hexagonal VIrSi (P6̄m2) / DFT (r2SCAN) / resistivity–mean free path product along the worst axis: 16.9 ×10⁻¹⁶ Ω m²
tetragonal Sc₅Rh₄Zn (P4/mmm) / DFT (r2SCAN) / colour parameter L*: 74 / CIE 1976 a* coordinate: 6 / CIELAB yellow-blue coordinate b*: 16 / C* (CIELAB color): 17
orthorhombic Ca₃Si₅ (Fdd2) / hybrid DFT (HSE06) / calculated band gap: 0.00 eV
trigonal CsNaAl₂I₈ (P3̄) / r2SCAN+rVV10 / absolute value of the nuclear quadrupole coupling constant of sodium: 0.178 MHz / highest nuclear quadrupole resonance frequency of sodium: 0.089 MHz / electric field gradient V_zz at Al: -0.186 ×10²¹ V/m² / η_Q(Al): 0.00 / absolute value of the nuclear quadrupole coupling constant of aluminum: 0.661 MHz / highest nuclear quadrupole resonance frequency of aluminum: 0.198 MHz
orthorhombic Zr₆CCl₁₄ (Cmce) / DFT (r2SCAN) / mean atomic volume: 24.9 Å³/atom [experiment: volume = 24.31 Å³/atom (diffraction)]
tetragonal ScNi₅P (P4/mmm) / DFT (r2SCAN) / hyperbolic window width: 0.00 eV / mean imaginary dielectric constant ε₂ due to interband transitions at wavelengths of 800 to 2500 nm: 34
Sc2Rh2Zn15 (R-3m) / DFT (r2SCAN) / hyperbolic window width: 0.00 eV / mean imaginary dielectric constant ε₂ due to interband transitions at wavelengths of 800 to 2500 nm: 67
orthorhombic NpTiS₃ (Pnma) / DFT (r2SCAN) / magnetic moment: 0.00 Bohr magnetons per atom
tetragonal Sc₂Pt₃CuSi₄ (P4̄m2) / DFT (r2SCAN) / mean atomic volume: 15.9 Å³/atom
hexagonal Ti₁₀Al₃Sb₃ (P6̄2m) / DFT (r2SCAN) / real part of the dielectric constant at a wavelength of 633 nm: -4.0 / optical dielectric constant (imaginary part, 633 nm): 21
monoclinic Li₄PtCrO₆ (C2) / DFT (r2SCAN) / m_e*: 4.80 m_e
C24H24F6PS16 (P-1) / r2SCAN+rVV10 / electric field gradient V_zz at P: -0.22 ×10²¹ V/m² / η_Q(P): 0.34